Compound  Symmetry  System  measured  Method  Remark  Result
TaNbMo8  Cmmm  +1% biaxial strain in the (001) plane  -  HSE  -  calculated energy band gap 0.00 eV
YNi₄Sn  No. 65  -  -  r²SCAN  without LO-TO splitting  ω_max(Γ) 310 1/cm
PbGeO4  I-4m2  -  -  r²SCAN  -  ΔEf -1.20 eV atom⁻¹
NaHgSbTe₄  No. 82  -  -  r²SCAN  -  minimum optical phonon frequency ω_min at the Γ point (imaginary modes negative) 19.24 1/cm
L12 Pt₃Ag  -  +1.6% axial strain in the [001] direction  -  HSEsol  -  DOS near EF (about ±0.2 eV) 0.626 states/eV per atom; mean Fermi speed 5.642 10⁵ m/s; strain energy per atom 1.931 meV per atom; uniaxial normal stress (compression negative) 2.353 GPa
InAl₂P₂Sb  No. 156  +2.4% (0001) biaxial strain  -  vdW-DF2  -  volume 28.0 Å³ per atom
CaTiIr₂  No. 123  -  -  MACE-MPA-0 (machine-learned potential)  without LO-TO splitting  ω_max(Γ) 264 1/cm
Nb5Mn  Cmmm  -  -  GGA-PBEsol  -  DOS near EF (about ±0.2 eV) 0.950 states/eV per atom; isotropic shear modulus μ (Hill approximation) 46.81 GPa; Hill-averaged Young's modulus 130.1 GPa; Poisson's ratio (Hill) 0.389; longitudinal sound velocity vl (polycrystalline) 5.410 km/s; transverse wave speed cT in a polycrystalline solid 2.304 km/s
AuGaO₂  No. 194  -  -  r²SCAN  -  mass density 10.31 g cm⁻³; mean nearest-neighbour distance 2.020 Å; lattice constant a 3.003 Å; c lattice constant 12.32 Å; mean distance between the gallium site and the 6 closest atoms 1.996 Å
trigonal barium disilicide  No. 164  -1.5% (101̄0) biaxial strain  -  r²SCAN+rVV10+SOC  -  DOS near EF (about ±0.2 eV) 0.325 states/eV per atom; mean Fermi speed 5.858 10⁵ m/s; strain energy per atom 3.632 meV per atom; average in-plane stress (tensile positive) -1.594 GPa
NaSrSb  No. 216  -  -  PET-OMAD-S (machine-learned potential)  -  isotropic shear modulus μ (Hill approximation) 10.30 GPa; Hill-averaged Young's modulus 26.79 GPa; C11 38.25 GPa; C12 14.46 GPa; C44 9.35 GPa; Poisson's ratio (Hill) 0.301
TiSTe  No. 187  -  -  LDA  -  volume 21.1 Å³ per atom
In₃AlP₃As  No. 38  -  -  r²SCAN  -  volume 25.0 Å³ per atom
La₆CoO₁₂  No. 148  -  -  optB88-vdW  -  magnetization M 0.16 Bohr magnetons per atom
Cd₃Be₃Se₄Te₂  No. 156  -  -  WC  -  calculated energy band gap 0.34 eV
WTiS₃Te  No. 156  -  -  HSE06+D3(BJ)  -  C13 14.98 GPa; C33 85.27 GPa; C44 16.25 GPa; maximum site-projected spin moment 0.077 Bohr magnetons; Poisson's ratio (Hill) 0.273
ZrAl₂Si  No. 139  -  -  HSE  -  Debye temperature from elastic wave velocities 568.6 K
ScAl₄N₅  No. 119  -2.25% axial strain in the [100] direction  -  GGA-PBEsol  -  strain energy per atom 5.040 meV per atom; uniaxial normal stress (compression negative) -6.425 GPa
La₂Se₃ (lanthanum(III) selenide)  No. 62  -  La2Se3 (cubic, I-43d): formation enthalpy -933 kJ/mol (298 K)  N12  -  ΔEf -1.95 eV atom⁻¹
InGaAlP₃  No. 9  -  -  r²SCAN  doubtful  average electron effective mass 0.37 mₑ
Pt4S2Se5Te  P3m1  -  -  r²SCAN+D3(BJ)  -  volume 20.8 Å³ per atom
In2AlGaB2As6  P1  -  -  LDA  doubtful: it includes the strain energy of another functional's geometry  ΔEf -0.09 eV atom⁻¹
ilmenite-type nickel(II) titanate  -  -1.5% axial strain in the [0001] direction  unstrained NiTiO3 (R-3): saturation moment per atom 0.446 μB (in a saturating field, 1.5 K, pulsed-field magnetisation)  HSE  not the ground state  magnetization M 0.40 Bohr magnetons per atom
LuTi₂Mn₃  No. 123  -  -  GGA-PBEsol  -  calculated energy band gap 0.00 eV
YO₂  No. 12  -  -  HSE06+BSE  -  binding energy of the lowest zero-momentum exciton 2.071 eV; energy of the lowest optically active exciton 3.954 eV; BSE refractive index at 589 nm 2.096
NbCu  No. 123  -  -  LDA  -  DOS near EF (about ±0.2 eV) 0.780 states/eV per atom; mean Fermi speed 5.720 10⁵ m/s
Ge₂SSe₃  No. 8  -1.2% (001) biaxial strain  -  GLLB-SC  -  calculated smallest direct gap 2.364 eV
V2CuSi  P4/mmm  -  -  AM05  -  volume 12.2 Å³ per atom
InSe  C2/m  +1.5% biaxial strain in the (100) plane  -  r²SCAN+D3(BJ)  doubtful: it relaxed to a cell whose proportions differ from the given one's by over 8%  minimum optical phonon frequency ω_min at the Γ point (imaginary modes negative) 63.19 1/cm
Ca₂NCl (calcium nitride chloride)  No. 194  -  -  evGW@r²SCAN  -  calculated energy band gap 4.49 eV
Nb₂WSi₆  No. 21  -  -  r²SCAN+SOC  -  ΔEf -0.43 eV atom⁻¹
α-sodium cobalt oxide  -  +2% (0001) biaxial strain  -  LDA  -  strain energy per atom 8.769 meV per atom; average in-plane stress (tensile positive) 7.711 GPa